Computed values

According to PET-MAD-S 1.6 (machine-learned potential), wurtzite zinc sulfide has a cell volume per atom of 19.6 Å^3/atom. As measured, it has a volume of 19.81 Å³/atom (diffraction).
At the PBEsol level, wurtzite ZnO in P63mc shows a theoretical direct gap Eg,dir of 0.722 eV. In the lab, ZnO (P63mc) shows a band gap of 3.4 eV.
At the PBEsol level, antifluorite Li2S in Fm-3m (+2.4% biaxial strain in the (111) plane) shows a lattice constant a of 5.727 Å, a ρ_calc of 1.626 g/cm^3, a mean NN distance of 2.437 Å, a shortest S–X distance (X in the first shell) of 2.437 Å, a maximum first-shell bond length around sulfur of 2.494 Å and a strain component in the direction normal to (111) of -1.024 %. As measured, unstrained Li2S (Fm-3m) has a density of 1.66 g/cm³. As measured, unstrained Li2S (fluorite, Fm-3m) has a = 5.71 Å (X-ray diffraction).
According to rVV10, wurtzite InP in P63mc has a cell volume per atom of 26.7 Å^3/atom. Experimentally, InP (F-43m) has a volume of 25.27 Å³/atom (diffraction).
At the rev-vdW-DF2 level, tetragonal LiBGeO₄ in I4̄ (P = 3 GPa) shows a theoretical Eg of 4.70 eV.
According to PBEsol, gallium phosphide ((001) plane strained biaxially by -1.2%) has a νH of 0.253, a speed of sound (longitudinal, polycrystalline) of 6.192 km/s, an aggregate shear-wave velocity VS of 3.560 km/s and a Debye characteristic temperature from elastic data of 434.9 K. Measurements on unstrained GaP (F-43m) find a Poisson's ratio of 0.31 (single crystal), a longitudinal speed of sound of 6.3 km/s and a transverse speed of sound of 3.75 km/s. Measurements on unstrained GaP (cubic, F-43m) find a Debye temperature of 445 K (300 K).
At the mBJ level, tetragonal HgZn₂SSe₂ in I4̄m2 shows an electron effective mass m* of 0.17 m_0.
At the PET-OMAD-S (machine-learned potential) level, aluminum shows a speed of sound (longitudinal, polycrystalline) of 6.884 km/s, an aggregate shear-wave velocity VS of 3.668 km/s and a Debye characteristic temperature from elastic data of 482.4 K. As measured, Al (Fm-3m) has a longitudinal speed of sound of 6420 m/s, or 6.42 km/s (298 K, rolled), a transverse speed of sound of 3.04 km/s (approximate) and a Debye temperature of 398 K (representative value).
According to PBEsol, tetragonal palladium sulfide in P4₂/mmc (remark: without LO-TO splitting) has a top zone-centre optical mode of 416 cm-1. As measured, PdS (tetragonal PdS, P42/m) has a highest zone-centre phonon of 400.1 cm⁻¹ (ceramic, 10 K, Raman scattering).
According to PBE, iridium has a D(E) averaged from about 0.4 eV below to about 0.4 eV above EF of 0.987 states/eV per atom.
At the PBEsol level, B1 strontium telluride shows a lattice constant a of 6.614 Å, a ρ_calc of 4.940 g/cm^3, a mean NN distance of 3.307 Å and a Sr–neighbour distance averaged over the 6 closest atoms of 3.307 Å. Experimentally, SrTe (Fm-3m) has a = 6.66 Å (NaCl type, 298 K) and a density of 4.83 g/cm³ (rock-salt).
According to LDA, tetragonal HfTa₂C₃ in I4/mmm has an E_f of -0.85 eV atom⁻¹.
At the PBEsol level, CsNbF6 in R-3 shows a C33 of 26.13 GPa, a C44 of 3.73 GPa, a νH of 0.226, a speed of sound (longitudinal, polycrystalline) of 2.229 km/s, an aggregate shear-wave velocity VS of 1.327 km/s and a Debye characteristic temperature from elastic data of 166.1 K.
According to MACE-MPA-0 (machine-learned potential), tetragonal MgCuO₂ in P4̄m2 has a bulk elastic modulus of 120 GPa.
At the LDA level, tetragonal Al₂Ir in P4/mmm shows a cell volume per atom of 16.5 Å^3/atom.
According to PET-MAD-S 1.6 (machine-learned potential), rhombohedral ordered Sc₀.₅Al₀.₅N in R3m (+1.6% axial strain in the [11̄00] direction) has a cell volume per atom of 12.5 Å^3/atom.